Computed values

crystal; symmetry; case; functional; remark; result; measured
SrCd2Ge2; I4/mmm; (103) surface; r2SCAN; on (103), next to Ge and Sr; "DFT-r2SCAN reaction barrier for H2 dissociation from the adsorbed molecular precursor 0.86 eV; r²SCAN barrier height Eb for dissociative chemisorption of gaseous H2 0.763 eV; E_ads(dissociated H2, adjacent fragments, r2SCAN) 0.29 eV; DFT-r2SCAN transition-state energy for bond cleavage in H2 0.76 eV"; -
La7Ga16OsO36; Cm; -; r2SCAN; the magnetic order is undecided; net magnetization 0.0 Bohr magnetons per atom; -
Ca2Rh3Al; R-3m; -; r2SCAN; -; "ρ 6.49 g/cm^3; energy relative to the most stable decomposition products 3 meV per atom; cohesive energy 4.66 eV per atom; electronic density of states at the Fermi level N(EF) 0.42 per eV per atom"; -
CaIrO3-type magnesium metagermanate; -; -; HSE06; -; theoretical minimum direct energy gap 4.72 eV; MgGeO3 (Pbca): optical gap = 5.68 eV (polycrystal, 295 K, diffuse reflectance)
Ba3Zn5In2O11; F-43m; -; an optimally tuned hybrid (PBE-based, with a spin-orbit correction); -; theoretical direct–fundamental bandgap difference (optimally tuned hybrid functional) 0.00 eV; -
CsEr2Ag3Te5; Cmcm; -; r2SCAN+rVV10; -; "G 20 GPa; E-modulus 51 GPa"; -
La3PbO; Pm-3m; (111) surface; r2SCAN+rVV10; -; E_vac − EF 3.2 eV; -
Ta3Nb2B6; Cmmm; -; r2SCAN; -; theoretical band gap 0.0 eV; -
TaNi3; Pmmn; -; r2SCAN+rVV10; -; volume per atom 12 A^3/atom; volume = 12.22 Å³/atom (diffraction)
Cu2MgSnTe4; I-42m; -; HSE06; -; theoretical minimum direct energy gap 0.89 eV; -
copper manganese arsenide (MnCuAs); Pnma; Li_{i} defect; r2SCAN; -; "effective volume of one added lithium atom 17.7 Å^3; change in the cell's net magnetic moment due to a single lithium interstitial 1 μ_B"; -
RbGaO2; Pbca; Mg_{Ga} defect; r2SCAN, against HSE06's band edges; -; "acceptor ionization energy 1.70 eV; deepest defect level measured from the nearest band edge 1.70 eV; defect emission peak energy 2.15 eV; classical capture barrier height in the configuration coordinate diagram 1.12 eV"; -
Cd8Si8Sb15Te; C2; -; PBEsol; -; "ρ 5.34 g/cm^3; energy relative to the most stable decomposition products 124 meV per atom; electronic density of states at the Fermi level N(EF) 0.25 per eV per atom"; -
Ba4HfSb4; P-43n; -; r2SCAN+rVV10; -; "G 16 GPa; E-modulus 41 GPa"; -
Bi4In16OTe12; Pm; no spin; r2SCAN+rVV10; -; "ρ 7.28 g/cm^3; cohesive energy 2.91 eV per atom; electronic density of states at the Fermi level N(EF) 0.292 per eV per atom"; -